DFT results

1. MgCoO2 (P3m1): GGA-PBEsol largest spin moment on one atom 2.518 μB
2. GeSi3O8 (Immm), +3% shear strain between [010] and [001]: AM05 hole mass (harmonic mean over directions) 1.335 m_e
3. TiSn3S7Te (R3m), +1.5% biaxial strain in the (0001) plane: PET-MAD-S 1.6 (machine-learned potential) volume 24.6 Å³ per atom
4. fluorite-type PtGa2 (Fm-3m): SevenNet-0 (machine-learned potential) volume 18.0 Å³ per atom [measured: volume 17.21 Å³/atom (diffraction)]
5. ilmenite-type lithium tantalate (R-3): GGA-PBE volume 11.6 Å³ per atom [measured: LiTaO3 (R3c): volume 10.57 Å³/atom (293 K, diffraction)]
6. BaPbZrNbO6 (P42/mmc): GGA-PBEsol volume 13.9 Å³ per atom
7. ordered In0.5Ga0.5P0.5As0.5 (R3m): vdW-DF (remark: without LO-TO splitting) highest zone-center phonon frequency 294 cm⁻¹
8. H4NF (P63mc): GGA-PBE calculated band gap 5.96 eV
9. V3AlC2 (P63/mmc): GGA-PBEsol density of states within about 0.4 eV of the Fermi level 0.497 states/eV per atom
10. CoNi3Al4 (R-3m), +1.5% biaxial strain in the (0001) plane: CHGNet 0.3.0 (machine-learned potential) volume 12.1 Å³ per atom
11. ordered Mg0.125Zn0.875O (Pm), -0.8% biaxial strain in the (010) plane: GGA-PBE calculated smallest direct gap 1.008 eV
12. CoNi3Si4 (Pm), +3% uniaxial strain along [010]: DFT-LDA density of states within about 0.2 eV of the Fermi level 0.295 states/eV per atom
13. SnSSe (C2/m), -2.25% uniaxial strain along [010], other dimensions held: HSE06@PBE calculated smallest direct gap 1.691 eV
14. GeSc2SeTe3 (Imm2), -0.8% uniaxial strain along [010]: r²SCAN calculated band gap 0.39 eV
15. SrVBi2 (I4/mmm), -1.5% biaxial strain in the (001) plane: SevenNet-0 (machine-learned potential) energy relative to the unstrained cell 3.111 meV/atom, mean in-plane stress, positive in tension -1.089 GPa
16. Sc4GeO8 (C2/m): LAK calculated band gap 4.23 eV